First-principles data

Formula  Symmetry  Functional  Remark  Heat of formation [eV per atom]  expt.
ordered SnZnSe₀.₅Te₁.₅  Cmmm, no. 65  PET-OMAD-S (machine-learned potential)  -  -0.24  -
ordered ScAs₀.₅Sb₀.₅  R3̄m, no. 166  DFT-r2SCAN  -  -1.35  -
Cr₂Nb₂C₃  C2/m, no. 12  MACE-MPA-0 (machine-learned potential)  -  -0.39  -
HgAlBr₄  P1̄, no. 2  HSE06+D3(BJ)  doubtful: it includes the strain energy of another functional's geometry  -1.18  -
Ag₃AlS₄  Pc, no. 7  DFT-PBEsol  -  -0.30  -
Ca₂Ir₂Pb  Immm, no. 71  PET-OMAD-S (machine-learned potential)  -  -0.33  -
Ga₆P₂NSb₃  P3m1, no. 156  SevenNet-0 (machine-learned potential)  -  -0.08  -
Na₃SF  Pm3̄m, no. 221  DFT-HSE06  -  -1.76  -
Cu3PSe4  I-42m  PET-OMAD-S (machine-learned potential)  -  -0.15  -
Sr₂Zn₃Ga₄Pb  P4̄m2, no. 115  WC  doubtful: it includes the strain energy of another functional's geometry  -0.33  -
ScCo2  Fd-3m  DFT-r2SCAN  doubtful  -0.31  formation enthalpy = -97.49 kJ/mol, or -0.3368 eV/atom (powder, direct synthesis calorimetry)
SnIn₄Se₇  P3̄m1, no. 164  BEEF-vdW  -  -0.47  -
Re3Pd5  Cmmm  DFT-PBEsol  -  0.19  -
HfMoSnS₆  Cm, no. 8  rev-vdW-DF2  -  -0.92  -
LaPdPb₂  Cmcm, no. 63  PET-OMAD-S (machine-learned potential)  -  -0.49  -
Nb8V  I4/mmm  PET-OMat-S (machine-learned potential)  -  0.03  -
W3Ir  Pm-3n  DFT-HSE06  -  0.02  -
Sr₂CoZnO₂Te₂  P3m1, no. 156  DFT-r2SCAN  -  -1.72  -
Rh₂CoAl₃  P4/mmm, no. 123  MACE-MPA-0 (machine-learned potential)  -  -0.93  -
TiHf₂S₅Se  Cm, no. 8  r²SCAN+rVV10  doubtful: it includes the strain energy of another functional's geometry  -1.72  -
CdPb₃S₂SeTe  I4mm, no. 107  DFT-PBEsol  -  -0.44  -
Nb₃Fe₂Au  P4/mmm, no. 123  PET-OMat-S (machine-learned potential)  -  -0.04  -
MgHg₂Zn₃Te₆  P3m1, no. 156  DFT-PBEsol  -  -0.35  -
1T-niobium diselenide  -  vdW-DF3-opt2  -  -0.85  -
Nb₃TiC₂N₂  P3m1, no. 156  DFT-r2SCAN  -  -1.08  -
Ca₃Ag₂Sn₂As₄  P3̄m1, no. 164  rev-vdW-DF2  -  -0.63  -
SnWS₂Se₂  C2/m, no. 12  DFT (LDA)  doubtful: it includes the strain energy of another functional's geometry  -0.39  -
SnZrMoSe₆  P3m1, no. 156  MACE-MPA-0 (machine-learned potential)  doubtful: it includes the strain energy of another functional's geometry  -0.63  -
Pb₄CdS₃Se₂  I4mm, no. 107  DFT-PBEsol  -  -0.52  -
YScTa₂O₈  I4̄, no. 82  MACE-MPA-0 (machine-learned potential)  -  -3.33  -
Nb2Re2S7Te  Pm  vdW-DF3-opt1  doubtful: it includes the strain energy of another functional's geometry  -0.96  -
Au₆ZnGa  Cmmm, no. 65  BLYP  doubtful: it includes the strain energy of another functional's geometry  0.01  -